First-principles data

| Compound | Symmetry | Case | Method | Remark | Result | expt. |
|---|---|---|---|---|---|---|
| TiHfSi2O8 | Immm | - | r²SCAN | - | hole mass (harmonic mean over directions) 1.806 m_e | - |
| Cs2Ge2Cl3Br3 | Cm | under biaxial strain of +2.4% in the (001) plane, other dimensions fixed | DFT-LDA | - | hole mass (harmonic mean over directions) 0.065 m_e; energy relative to the unstrained cell 5.744 meV/atom; mean in-plane stress, positive in tension 1.291 GPa | - |
| GaB2N2P | P3m1 | using the AlB2N2P cell parameters | r²SCAN | - | hole mass (harmonic mean over directions) 0.368 m_e | - |
| half-Heusler FeTaSb | F-43m | - | WC | - | hole mass (harmonic mean over directions) 0.927 m_e; shear modulus (Hill average) 94.86 GPa; Young's modulus (Hill average) 244.3 GPa; elastic constant C11 353.9 GPa; elastic constant C12 110.9 GPa | - |
| SiO2 | C2 | - | GLLB-SC | doubtful | hole mass (harmonic mean over directions) 5.884 m_e | - |
| antifluorite K2Se | Fm-3m | +3% biaxial strain in the (001) plane, other dimensions held | PBEsol+SOC | doubtful | hole mass (harmonic mean over directions) 2.904 m_e | - |
| Sn3Ti2O10 | P-42_1m | - | r²SCAN | - | hole mass (harmonic mean over directions) 2.301 m_e; energy relative to the Cmm2 order -8.664 meV/atom | - |
| WZ InP | - | - | WC | - | hole mass (harmonic mean over directions) 0.130 m_e | InP (P63mc): hole mass = 0.25 m_e (nanostructure, in the basal plane, magneto-photoluminescence up to 29 T) |